First-principles data

1. IrV in Pmma, #51, lattice fixed to that of CrIr: hybrid DFT (HSE06) (remark: without LO-TO splitting) highest phonon wavenumber at q = 0 (without LO–TO splitting) 304 cm⁻¹
2. NbLaO4 in I41/amd, #141: DFT-PBEsol (remark: without LO-TO splitting) highest phonon wavenumber at q = 0 (without LO–TO splitting) 865 cm⁻¹ [experiment: NbLaO4 (C2/c): highest zone-centre phonon = 803 cm⁻¹ (at room temperature, by Raman spectroscopy, on a polycrystal)]